DFT results

When PbCdSiS4 (space group P2_12_12_1) is calculated with r2SCAN+rVV10, the formation enthalpy is -0.76 eV per atom.
We ran DFT-r2SCAN on Rh2Si (space group P-62m) and found that its formation enthalpy is -0.67 eV per atom.
We ran r2SCAN+U on MoO3 (space group P63cm) and found that its formation enthalpy is -1.89 eV per atom. Measurements on MoO3 (Pnma) find a formation enthalpy of -745.3 kJ/mol (298 K, Kubaschewski thermochemical tables).
We ran DFT-r2SCAN on ScMgB4 (space group P6/mmm) and found that its formation enthalpy is -0.54 eV per atom.
We ran DFT-r2SCAN on Tc2Os7C (space group P-6m2) and found that its formation enthalpy is -0.02 eV per atom.
We ran DFT-r2SCAN on Zr3C2Cl2 (space group P-3m1) and found that its formation enthalpy is -1.52 eV per atom.
We ran r2SCAN+rVV10 on Cu2ZnBeTe4 (space group I-42m) and found that its formation enthalpy is -0.23 eV per atom.
We ran rev-vdW-DF2 on HfMoTeSe3 (space group P-3m1) and found that its formation enthalpy is -0.84 eV per atom.
We ran r2SCAN+rVV10 on MgGa2Si2As4 (space group C2/m) and found that its formation enthalpy is -0.29 eV per atom.
When GaSiAs (space group P41212) is calculated with r2SCANh, the formation enthalpy is -0.20 eV per atom.
When B2 rhodium aluminide (space group Pm-3m) is calculated with DFT-PBEsol, the formation enthalpy is -1.09 eV per atom. Experimentally, it has a formation enthalpy of -212.7 kJ/mol (powder, direct synthesis calorimetry).
When Mo2Os2N (space group P63/mmc) is calculated with vdW-DF-cx, the formation enthalpy is -0.32 eV per atom.